formula	space group	system	experiment	functional	remark	result
La2NiSn	R3m	-	-	LDA (VWN)	-	density of electronic states g(E) within roughly 0.2 eV on either side of the Fermi level 0.628 states/eV per atom; average band velocity magnitude at EF 3.038 10⁵ m/s
MoBr₆	R3̄, #148	pressure: 2 GPa	-	rVV10	-	minimum optical phonon frequency ω_min at the Γ point (imaginary modes negative) 58.61 cm-1
TiS₂ (titanium disulphide)	Pbca, #61	-	-	PET-MAD-S 1.6 (machine-learned potential)	without LO-TO splitting	maximum zone-center phonon frequency (no LO-TO splitting) 393 cm-1
ZrIn₃	I4/mmm, #139	(001) in-plane biaxial strain of +2.4%, no out-of-plane cell relaxation	-	HSE06 hybrid DFT	without LO-TO splitting	maximum zone-center phonon frequency (no LO-TO splitting) 163 cm-1
W₄AlC	I422, #97	-	-	rev-vdW-DF2	doubtful: it includes the strain energy of another functional's geometry	alloy formation enthalpy from the I4/mcm parent compounds W₂Al and W₂C 179.0 meV/atom
GaAlP₂	P4̄m2, #115	-	-	GFN1-xTB (tight binding)	-	relative total energy (R3m phase taken as zero) -3.17 meV/atom
PtSiP₂	P4̄m2, #115	-	-	HISS	-	calculated bandgap energy 0.0 eV
Ba₂SrP₂O₆	C2/m, #12	-	-	r2SCAN meta-GGA	-	ΔEf -2.5 eV per atom
La₂Zr₂O₅Te₂	I4/mmm, #139	pressure: 12 GPa	-	r2SCAN meta-GGA	-	mean atomic volume 19 Å³ per atom
AgZnVO₄	I4̄, #82	(100) biaxial strain, ε = -0.8%	-	HISS	without LO-TO splitting	maximum zone-center phonon frequency (no LO-TO splitting) 927 cm-1
In₄GeS₃	I4/mmm, #139	-	-	N12	-	calculated bandgap energy 0.0 eV
tetragonal barium tungsten oxide	-	+2.4% shear deformation between [110] and [001]	-	PET-OMat-S (machine-learned potential)	-	strain energy 0.763 meV/atom; shearing stress (τ) 0.564 GPa
CdB2PbO6	R-3	-	-	HSE06 hybrid DFT	-	Debye temperature from elastic constants 426.8 K
Al3P2Sb	I-4m2	+2% uniaxial strain along [001]	-	WC	-	calculated bandgap energy 0.8 eV
Nb₅Pd	Cmmm, #65	(010) biaxial strain, ε = -1%	-	PET-OMat-S (machine-learned potential)	-	strain energy 2.359 meV/atom; average of the two in-plane principal stresses (tension taken as positive) -2.154 GPa
GaAl₅P₅As	Cm, #8	(001) in-plane biaxial strain of +2%, no out-of-plane cell relaxation	-	DFT (PBEsol)	-	εs 11
BeSe₂	C2/m, #12	-	-	SevenNet-0 (machine-learned potential)	-	mean atomic volume 19 Å³ per atom
Bi₂Si₂O₇	C2/m, #12	-	-	r2SCAN meta-GGA	-	minimum optical phonon frequency ω_min at the Γ point (imaginary modes negative) 59.15 cm-1; relative permittivity εr (electronic contribution, averaged over directions) 3.975; n∞ (orientational average) 1.994
D022 Pd₃In	-	+0.75% uniaxial deformation along [110]	unstrained Pd3In (I4/mmm): a = 4.1, c = 7.476 Å	r2SCAN meta-GGA	-	lattice parameter along the a axis 4.140 Å; cell parameter along the c axis 7.477 Å; theoretical density 11.25 g/cm³; mean nearest-neighbour distance 2.789 Å; shortest In–neighbor distance in the first coordination shell 2.789 Å; longest In–neighbour distance in the first coordination sphere 2.938 Å
B₇As₂Sb₅	R3m, #160	-	-	r2SCAN meta-GGA	-	me* 0.30 mₑ
Sn₉C	R3m, #160	-	-	r2SCAN meta-GGA	-	mean atomic volume 32 Å³ per atom
Sc₂TeSe	P6̄m2, #187	+4.5% strain along [0001], no Poisson relaxation	-	r2SCAN meta-GGA	-	bulk resistivity at room temperature 65 μΩ cm
AgCuGa₂SeSTe₂	P1, #1	-	-	HISS	-	bulk modulus B 56 GPa
CaLa₂ZrO₆	R3, #146	-	-	HSE06 hybrid DFT	-	calculated bandgap energy 6.0 eV